Calculated properties

crystal, symmetry, system, expt., theory, result
Ca3ZnAl3Ge2, "P31m, no. 157", "As dopant on a Ge site (As_Ge), 1 in 6", -, DFT-r2SCAN, unit-cell edge length a 7.066 angstrom; c 4.336 angstrom; mean dopant–neighbour distance over the 9 closest atoms 2.961 angstrom; ΔV_atom/V_atom 0.149 %
W3Mo3Al2, "Pmm2, no. 25", -, -, DFT-r2SCAN, unit-cell edge length a 4.924 angstrom; cell parameter along the b axis 4.992 angstrom; c 4.962 angstrom
Rb2N3I, "P4/mbm, no. 127", "Se dopant on an I site (Se_I), 1 in 8", -, DFT-HSE06, unit-cell edge length a 6.314 angstrom; c 8.190 angstrom; mean dopant–neighbour distance over the 18 closest atoms 4.073 angstrom; ΔV_atom/V_atom -0.683 %
Pb7HgTe8, "Pmmm, no. 47", "Se dopant on a Te site (Se_Te) (site 1 of 5), 1 in 16", -, DFT-r2SCAN, unit-cell edge length a 4.569 angstrom; cell parameter along the b axis 6.485 angstrom; c 18.22 angstrom; mean dopant–neighbour distance over the 6 closest atoms 3.146 angstrom; ΔV_atom/V_atom -1.039 %
V4C3, "Cmmm, no. 65", -, -, DFT-r2SCAN, unit-cell edge length a 5.758 angstrom; cell parameter along the b axis 8.237 angstrom; c 2.911 angstrom
CaCdPH, "P6_3mc, no. 186", "Lu dopant on a Ca site (Lu_Ca), 1 in 8", -, DFT-r2SCAN, unit-cell edge length a 4.230 angstrom; c 9.643 angstrom; mean dopant–neighbour distance over the 3 closest atoms 2.300 angstrom; ΔV_atom/V_atom -1.794 %
CuInTe2, I-42d, "Bi substituting for Te, 12.5% Bi", -, DFT-r2SCAN, unit-cell edge length a 6.227 angstrom; c 12.60 angstrom; mean dopant–neighbour distance over the 4 closest atoms 2.747 angstrom; ΔV_atom/V_atom 0.699 %
YPdAs, "P31m, no. 157", -, -, DFT-r2SCAN, unit-cell edge length a 7.084 angstrom; c 3.998 angstrom
MnGa3, "P4_2/mnm, no. 136", -, -, DFT-PBEsol, unit-cell edge length a 6.153 angstrom; c 6.729 angstrom; crystal density 6.885 g cm⁻³; avg. NN distance rNN 2.396 angstrom; Ga–neighbour distance averaged over the 2 closest atoms 2.431 angstrom
Ta3V3O13, "Cm, no. 8", -, -, DFT-HSE06, unit-cell edge length a 12.75 angstrom; cell parameter along the b axis 3.817 angstrom; c 10.19 angstrom
PtSiSb, "Pbca, no. 61", -, "a = 6.313, b = 6.335, c = 11.395 Å (diffraction, on the paper's own axes)", DFT-r2SCAN, unit-cell edge length a 6.357 angstrom; cell parameter along the b axis 6.375 angstrom; c 11.55 angstrom
In5NAs4, "Imm2, no. 44", -, -, DFT-r2SCAN, unit-cell edge length a 4.151 angstrom; cell parameter along the b axis 20.99 angstrom; c 5.823 angstrom
Cd4AsSe2I, "I-42m, no. 121", -, -, DFT-r2SCAN, unit-cell edge length a 6.280 angstrom; c 12.63 angstrom
Sr2In, "P31m, no. 157", "Mg dopant on an In site (Mg_In) (6-fold site), 1 in 9", -, DFT-r2SCAN, unit-cell edge length a 9.389 angstrom; c 4.827 angstrom; mean dopant–neighbour distance over the 6 closest atoms 3.484 angstrom; ΔV_atom/V_atom 1.258 %
TaMoN, "P4/nmm, no. 129", -, "a = 3.081, c = 7.8 Å (Z phase, filled θ-CuTi type)", DFT-r2SCAN, unit-cell edge length a 3.081 angstrom; c 7.829 angstrom; crystal density 13.00 g cm⁻³; avg. NN distance rNN 2.196 angstrom; average distance between each Mo atom and its closest neighbour 2.192 angstrom
TiAu9, "C2/m, no. 12", -, -, DFT-r2SCAN, unit-cell edge length a 9.146 angstrom; cell parameter along the b axis 4.060 angstrom; c 9.326 angstrom
SrCa3Zn2, "P4mm, no. 99", -, -, DFT-r2SCAN, unit-cell edge length a 3.770 angstrom; c 13.51 angstrom; crystal density 2.929 g cm⁻³; avg. NN distance rNN 3.200 angstrom; shortest interatomic distance 3.152 angstrom
ZnTa2N4, I41/amd, "Li substituting for Zn, 1 in 4", -, DFT-r2SCAN, unit-cell edge length a 6.173 angstrom; c 8.762 angstrom; mean dopant–neighbour distance over the 4 closest atoms 2.112 angstrom; ΔV_atom/V_atom 0.424 %
Sc2TiB6, P-31m, "Lu substituting for Sc, 1 in 12", -, DFT-r2SCAN, unit-cell edge length a 5.384 angstrom; c 3.430 angstrom; mean dopant–neighbour distance over the 12 closest atoms 2.512 angstrom; ΔV_atom/V_atom 0.642 %
La2Rh4ZnGa3, "P-4m2, no. 115", "Al dopant on a Zn site (Al_Zn), 1 in 4", -, DFT-r2SCAN, unit-cell edge length a 4.318 angstrom; c 10.07 angstrom; mean dopant–neighbour distance over the 4 closest atoms 2.482 angstrom; ΔV_atom/V_atom 0.092 %
LiMnO2, "Fddd, no. 70", "Mg dopant on a Li site (Mg_Li), 1 in 8", -, DFT-HSE06, unit-cell edge length a 8.096 angstrom; cell parameter along the b axis 8.048 angstrom; c 9.176 angstrom; mean dopant–neighbour distance over the 6 closest atoms 2.090 angstrom; ΔV_atom/V_atom 1.500 %
TiNb4Ge3, "I4/mcm, no. 140", -, -, DFT-r2SCAN, unit-cell edge length a 10.19 angstrom; c 5.054 angstrom; crystal density 8.066 g cm⁻³; avg. NN distance rNN 2.642 angstrom; shortest interatomic distance 2.527 angstrom
Cu3Au-type Ni3Sn, -, "vanadium dopant on a Sn site, 1 in 8", -, DFT-r2SCAN, unit-cell edge length a 3.667 angstrom; mean dopant–neighbour distance over the 12 closest atoms 2.512 angstrom; ΔV_atom/V_atom -1.707 %
Mg3Ag2Ga9, C2/m, "Pb substituting for Ag, 1 in 4", -, DFT-r2SCAN, unit-cell edge length a 13.22 angstrom; cell parameter along the b axis 9.896 angstrom; c 4.229 angstrom; mean dopant–neighbour distance over the 11 closest atoms 3.160 angstrom; ΔV_atom/V_atom 6.233 %